Calculated properties

hexagonal AlAu2Mg (space group #194) by DFT-PBE (remark: doubtful: the k-mesh, or the interpolation on it, may be too coarse) => N(E) within ~0.2 eV of E_F 0.219 states/eV per atom
graphite (C) (space group P63/mmc), +3% biaxial strain in the (0001) plane by rVV10 => elastic strain energy 56.44 meV atom⁻¹, average in-plane stress (σ_xx + σ_yy)/2 (tensile > 0) 31.45 GPa
rhombohedral LuKS2 (space group #166) by PBE0@PBE => computed band gap 4.1 eV; vs measured: optical gap 4.03 eV (at room temperature, by photoluminescence excitation, on Eu-doped single-crystalline platelets)
trigonal ZnCdMgS3 (space group #156) by DFT-PBE => enthalpy of formation -0.9 eV per atom
trigonal Al2GaN3 (space group #156), under biaxial strain of -0.5% in the (0001) plane by PET-MAD-S 1.6 (machine-learned potential) => elastic strain energy 0.744 meV atom⁻¹, average in-plane stress (σ_xx + σ_yy)/2 (tensile > 0) -2.239 GPa
hcp Ti, under uniaxial strain of +1.5% in the [1-100] direction, other dimensions fixed by GFN1-xTB (tight binding) (remark: without LO-TO splitting) => highest phonon wavenumber at q = 0 (without LO–TO splitting) 302 1/cm
Ga6AlP3As4 (space group R3m), +1.5% uniaxial strain along [11-20] by DFT-PBEsol => cell volume per atom 22 A^3/atom
hexagonal Ir3Ti3GeSi2 (space group #174), under biaxial strain of +1% in the (0001) plane by PET-OMAD-S (machine-learned potential) => elastic strain energy 3.730 meV atom⁻¹, average in-plane stress (σ_xx + σ_yy)/2 (tensile > 0) 3.832 GPa